Calculated properties

crystal, space group, system, method, remark, result, measured
tetragonal AlNaS2, "I-42d, No. 122", -, TASK, doubtful, harmonic mean of the directional hole effective masses 0.980 m_e, -
TiSi4C5, P3m1, -, GFN1-xTB (tight binding), -, harmonic mean of the directional hole effective masses 1.272 m_e, -
hexagonal GaPtBa, "P-6m2, No. 187", -, r2SCAN, -, crystal density 8.329 g cm⁻³; mean distance to the closest neighbouring atom 2.852 angstrom; unit cell dimension a 4.386 angstrom; lattice parameter c 4.813 angstrom; ⟨d⟩ from the Ga site to its 3 NNs 2.532 angstrom, -
Ba4SSe3, Pmmm, -, PBEsol, -, static dielectric constant 14, -
triclinic Al4Se3SH4, "P1, No. 1", -, rVV10, doubtful: the cell may not be fully relaxed, maximum zone-centre phonon frequency ω_max of the modelled cell 4275 cm-1, -
delafossite CuAlO2, R-3m, +1% biaxial strain in the (10-10) plane, HISS, -, theoretical E_g^dir 4.676 eV, -
tetragonal PtLaZn, "P4/nmm, No. 129", -, MACE-MPA-0 (machine-learned potential), -, K_0 75 GPa, -
monoclinic TaAg3S2Te2, "C2, No. 5", -, HSE06, doubtful, effective mass of electrons 0.45 m_e, -
hexagonal ZnBaBO3F, "P-6, No. 174", "+3% biaxial strain parallel to (11-20), zero out-of-plane strain", HSE06, -, theoretical E_g 5.2 eV, unstrained ZnBaBO3F (P-6): optical gap = 5.56 eV (UV cut-off)
hexagonal SnMo2N, "P63/mmc, No. 194", -, PBEsol, doubtful, bulk resistivity at room temperature 100 μΩ·cm, -
monoclinic MnTi7Ge4, "C2/m, No. 12", (001) in-plane biaxial strain of +0.8%, PBEsol, -, lowest zone-centre optic mode frequency (negative when imaginary) 53.60 cm-1, -
tetragonal Al2BeSiN4, "I-42m, No. 121", -, RPA@r2SCAN, -, heat of formation -1.4 eV per atom, -
monoclinic Sn4AsI3Br2, "C2/m, No. 12", -, PBEsol, -, atomic volume 35 Å³ per atom, -
orthorhombic MgSrS4, "I222, No. 23", -, MACE-MPA-0 (machine-learned potential), -, Hill shear modulus 17.65 GPa; polycrystalline Young's modulus (Hill) 47.13 GPa; ν_H 0.335; longitudinal wave velocity of the polycrystalline aggregate 4.931 km s⁻¹; polycrystalline shear wave velocity 2.456 km s⁻¹; Debye temperature from elastic wave velocities 289.7 K, -
B2 ruthenium aluminide, "Pm-3m, No. 221", (110) in-plane biaxial strain of +0.75%, vdW-DF3-opt2, -, lowest zone-centre optic mode frequency (negative when imaginary) 298.2 cm-1, -
tetragonal Al3PdIr2, "P4/mmm, No. 123", -, PBEsol, -, "second-order elastic constant C33 257.3 GPa; second-order elastic constant C44 116.9 GPa; unscreened plasma energy averaged over polarisation directions 5.168 eV; Drude ħω_p (ab-plane component) 4.638 eV; unscreened plasma frequency along c 6.089 eV; product of resistivity and electron mean free path, averaged over directions 17.20 10⁻¹⁶ Ω m²", -
rock-salt lead selenide, "Fm-3m, No. 225", -, GW (G0W0@PBE), -, theoretical E_g 0.6 eV, "band gap = 0.27 eV (cubic, 300 K)"
CaAuGe, P63/mmc, on the lattice of CaPtGe, rev-vdW-DF2, -, density of states within about 0.2 eV of the Fermi energy 0.709 states/eV per atom, -
tetragonal ordered Zr2Sn0.75Ge0.25, "P422, No. 89", -, PBEsol, -, density of states within about 0.4 eV of the Fermi energy 0.602 states/eV per atom; Hill shear modulus 72.46 GPa; polycrystalline Young's modulus (Hill) 179.5 GPa; second-order elastic constant C11 186.2 GPa; second-order elastic constant C12 72.83 GPa; second-order elastic constant C13 74.61 GPa, -
half-Heusler FeVSb, -, at 2.5 GPa, HSE06, without LO-TO splitting, ω_max(Γ) 300 cm-1, -
ZrTi3N2, Imma, at 8 GPa, optB86b-vdW, -, density of states within about 0.4 eV of the Fermi energy 0.532 states/eV per atom, -
trigonal Ga3PSb2, "P3m1, No. 156", -, r2SCAN, -, density of states within about 0.2 eV of the Fermi energy 0.030 states/eV per atom, -
Al3P2N, P-4m2, -, PBEsol, without LO-TO splitting, ω_max(Γ) 595 cm-1, -
K2NiF4-type dicalcium silicate, -, -, HSE06, -, theoretical E_g 6.2 eV, -